Computed values

When Rb2TeCl6 (Fm-3m) is measured, the optical gap is 2.38 eV (300 K, diffuse reflectance). With r2SCAN meta-GGA, we obtain for K2PtCl6-type rubidium hexachlorotellurate(IV) a theoretical E_g of 2.77 eV.

Calculations on SrRuS2 (R-3m) with HSE06 hybrid DFT yield a theoretical E_g of 2.03 eV.

When Sc2ZnS4 (Fd-3m) is measured, the band gap is 2.1 eV (powder, 300 K, optical). With r2SCAN meta-GGA, we obtain for Sc₂ZnS₄ (Fd3̄m, #227) a theoretical E_g of 0.93 eV.

Calculations on sodium lutetium tetrafluoride (NaLuF₄) (P4/mmm, #123) with HSE06 hybrid DFT yield a theoretical E_g of 8.94 eV.

With DD-r2SCANH with spin-orbit coupling, we obtain for ZrMo2O8 (Pmn21) a theoretical E_g of 6.04 eV.

With DD-r2SCANH, we obtain for CaLi₆B₈O₁₆ (P2, #3) a theoretical E_g of 11.26 eV.

With HSE06+D3, we obtain for ThZnAsN (P4/nmm) a theoretical E_g of 0.88 eV.

When InBO3 (R-3c) is measured, the band gap is 5.3 eV (calcite type, powder). With r2SCAN meta-GGA, we obtain for calcite-type indium(III) borate (R3̄c, #167) a theoretical E_g of 3.58 eV.

Calculations on La3PS3 (R3c) with HSE06 hybrid DFT yield a theoretical E_g of 1.63 eV.

With HSE06+D3, we obtain for scandium oxyiodide (ScOI) (C2/m, #12) a theoretical E_g of 3.07 eV.

With HSE06 hybrid DFT, we obtain for PbFCl-type strontium fluoride iodide a theoretical E_g of 5.46 eV.

Calculations on Li2BaSrSb2 (Pmn21) with HSE06 hybrid DFT yield a theoretical E_g of 1.11 eV.

Calculations on Ca₃CN₂S₂ (P6₃/mmc, #194) with r2SCAN meta-GGA yield a theoretical E_g of 3.08 eV.

Calculations on BaLi₂O₂ (C2/m, #12) with r2SCAN meta-GGA yield a theoretical E_g of 3.95 eV.

Calculations on PdMgF₆ (R3̄, #148) with r2SCAN meta-GGA yield a theoretical E_g of 2.45 eV.

With HSE06 hybrid DFT, we obtain for ZnInIO6 (P-31c) a theoretical E_g of 2.72 eV.

Calculations on Al₂LuLaO₆ (R3, #146) with r2SCAN meta-GGA yield a theoretical E_g of 5.56 eV.

Experimentally, Ni2CeGe2 (I4/mmm) has a band gap of 0 eV (a metal, no gap). Calculations on Ni₂CeGe₂ (I4/mmm, #139) with r2SCAN meta-GGA yield a theoretical E_g of 0.00 eV.

With HSE06 hybrid DFT, we obtain for Pb2Ti7SnO20 (Cmm2) a theoretical E_g of 2.52 eV.

With r2SCAN meta-GGA, we obtain for IrNiTb₂ (Pmc2₁, #26) (remark: 4f levels left out) a theoretical E_g of 0.00 eV.

Calculations on Au₂Hf (I4/mmm, #139) with r2SCAN meta-GGA yield a theoretical E_g of 0.00 eV.

Calculations on K₃MoO₅H (Cc, #9) with r2SCAN meta-GGA yield a theoretical E_g of 4.00 eV.

Calculations on Er2Ru2Tl (Cmmm) with r2SCAN meta-GGA (remark: 4f levels left out) yield a theoretical E_g of 0.00 eV.

With HSE06 hybrid DFT, we obtain for Ge₂ON₂ (Cmc2₁, #36) a theoretical E_g of 4.45 eV.

Calculations on USb₂O₆ (C2/m, #12) with r2SCAN+rVV10 yield a theoretical E_g of 1.42 eV.

With r2SCAN meta-GGA, we obtain for CaSnB₂O₆ (R3̄, #148) a theoretical E_g of 4.72 eV.

Measurements on PbO2 (P42/mnm) find an optical gap of 1.7 eV (β). With HSE06+D3, we obtain for beta-plumbic oxide (P4₂/mnm, #136) a theoretical E_g of 0.31 eV.

With HSE06 hybrid DFT, we obtain for BeCN₂ (Cmc2₁, #36) a theoretical E_g of 1.75 eV.

With HSE06 hybrid DFT, we obtain for La₂CaS₃F₂ (P4/nmm, #129) a theoretical E_g of 2.23 eV.

With HSE06 hybrid DFT, we obtain for K₂GeWO₆ (Fm3̄m, #225) a theoretical E_g of 4.07 eV.

With HSE06 hybrid DFT, we obtain for lithium bisulfide (LiHS) (P4/nmm, #129) a theoretical E_g of 3.90 eV.

With HSE06 hybrid DFT, we obtain for Cs3Sc2I9 (P63/mmc) a theoretical E_g of 2.99 eV.